Calculated properties

When V (Im-3m) (at 5 GPa) is calculated with DFT (PBEsol), the near-Fermi-level density of states (DOS, window half-width ≈ 0.2 eV) is 1.668 states/eV per atom, the avg. Fermi velocity vF is 4.204 10⁵ m/s and the melting point is 2327 K. Experimentally, V (bcc, Im-3m) at ambient pressure has a melting point of 2180 K.
When orthorhombic barium zinc fluoride (BaZnF4) (Cmc21) is calculated with DFT (PBE), the average volume per atom is 15.6 A^3/atom. Experiment gives it a volume of 14.79 Å³/atom (10 K, diffraction).
When ScGaN2 (P3m1) (on the lattice of InGaN2) is calculated with MACE-MPA-0 (machine-learned potential), the isotropic shear modulus μ (Hill approximation) is 44.91 GPa, the Young's modulus (Voigt–Reuss–Hill average) is 115.0 GPa, the elastic constant C11 is 163.0 GPa, the elastic constant C12 is 55.18 GPa, the elastic constant C13 is 46.14 GPa and the elastic constant C33 is 164.9 GPa.
We ran r2SCAN meta-GGA on β-chromium(III) phosphate (remark: not the ground state) and found that its orientationally averaged effective hole mass (harmonic average) is 2.223 m_0 and its largest atomic spin magnetic moment is 2.862 Bohr magnetons. In experiments on it, the ordered moment is 2.55 μB (for Cr, 5 K, powder neutron diffraction).
When trigonal barium cadmium phosphide BaCd2P2 (P-3m1) (-0.8% (0001) biaxial strain) is calculated with DFT (PBE) (remark: doubtful), the direction-averaged optical dielectric constant is 12.57 and the directionally averaged long-wavelength refractive index is 3.545.
We ran rSCAN on trigonal AsGa3N4 (P3m1) and found that its average volume per atom is 12.5 A^3/atom.
We ran DFT (PBE) on tetragonal chromium molybdenum oxide Cr2MoO9 (P4/mmm) and found that its near-Fermi-level density of states (DOS, window half-width ≈ 0.4 eV) is 0.474 states/eV per atom.
We ran MS2 on face-centered cubic palladium and found that its near-Fermi-level density of states (DOS, window half-width ≈ 0.2 eV) is 1.931 states/eV per atom and its avg. Fermi velocity vF is 3.088 10⁵ m/s.
When Al2PAs (P3m1) is calculated with PBE0, the theoretical band-gap energy is 3.09 eV.
We ran DFT (PBE) on tetragonal TiPrO2S (P4/mmm) (remark: not the ground state) and found that its near-Fermi-level density of states (DOS, window half-width ≈ 0.2 eV) is 1.549 states/eV per atom, its spin polarization near the Fermi level is 82.09 % and its largest atomic spin magnetic moment is 2.189 Bohr magnetons.
When tetragonal thorium platinum germanide ThPt2Ge2 (P4/nmm) (+1% (001) biaxial strain) is calculated with r2SCAN meta-GGA, the strain component in the direction normal to (001) is -1.222 %.
We ran HSE06@PBE on MgZnO2 (P3m1) (-1% biaxial strain in the (0001) plane) and found that its theoretical band-gap energy is 3.30 eV. Experiment gives Mg0.5Zn0.5O (alloy) a band gap of 4.5 eV (film, metastable solid solution).
We ran DFT (PBE) on orthorhombic titanium niobium oxide TiNbO4 (Cmmm) and found that its formation energy from the elements is -2.77 eV atom⁻¹.
We ran DFT-LDA on tetragonal Ir-Co-Al compound IrCoAl2 (P4/mmm) (+0.8% [100] uniaxial strain) and found that its near-Fermi-level density of states (DOS, window half-width ≈ 0.2 eV) is 0.372 states/eV per atom, its avg. Fermi velocity vF is 3.482 10⁵ m/s and its largest atomic spin magnetic moment is 0.001 Bohr magnetons.
We ran rev-vdW-DF2 on ScGe2SbSe5 (P3m1) and found that its formation energy from the elements is -0.65 eV atom⁻¹.
When orthorhombic tungsten vanadium nitride WVN2 (Pmm2) (lattice fixed to that of NbVN2) is calculated with LDA (VWN), the near-Fermi-level density of states (DOS, window half-width ≈ 0.2 eV) is 0.511 states/eV per atom and the avg. Fermi velocity vF is 3.719 10⁵ m/s.